DFT results

Within r2SCAN+D4, Mo2Si3As3SeS3 [P-6] is found to have a density of 4.34 g/cm³ and an energy above competing phases of 35 meV/atom.
magnesium sulfide [P63/mmc, No. 194] was studied in r2SCAN+rVV10, where its density equals 2.23 g/cm³, its energy above competing phases equals 68 meV/atom and its cohesive energy equals 4.08 eV/atom. Experimentally, MgS (Fm-3m) has a density of 2.68 g/cm³ (pycnometry) and a cohesive energy of 4.04 eV per atom (with the zero-point energy taken out).
Within r2SCAN, niobium digermanide [Cmcm, No. 63] is found to have a density of 7.87 g/cm³, an energy above competing phases of 148 meV/atom, a cohesive energy of 4.91 eV/atom and a states at Fermi level of 0.51 per eV per atom. When NbGe2 (CrSi2 type, P6222) is measured, the density is 8.2 g/cm³ (x-ray density).
Within r2SCAN+D4, SiTeTi [P4/nmm, No. 129] is found to have a density of 5.55 g/cm³, an energy above competing phases of 11 meV/atom and a states at Fermi level of 0.32 per eV per atom.
W2Tc5Ge2 (tungsten technetium germanide) [I4/mmm, No. 139] was studied in r2SCAN, where its density equals 12.79 g/cm³, its energy above competing phases equals 19 meV/atom, its cohesive energy equals 6.18 eV/atom and its states at Fermi level equals 0.54 per eV per atom.
ordered Ta0.25Nb0.75C [Cmmm, No. 65] was studied in r2SCAN, where its density equals 9.39 g/cm³, its energy above competing phases equals 13 meV/atom, its cohesive energy equals 7.87 eV/atom and its states at Fermi level equals 0.33 per eV per atom.
PtTe5 (platinum telluride) [P-3m1, No. 164] was studied in r2SCAN+D4, where its density equals 7.95 g/cm³ and its states at Fermi level equals 0.195 per eV per atom.
Within r2SCAN, Al5Ge3 (aluminum germanide) [Cmcm, No. 63] is found to have a density of 3.87 g/cm³, an energy above competing phases of 91 meV/atom, a cohesive energy of 3.61 eV/atom and a states at Fermi level of 0.31 per eV per atom.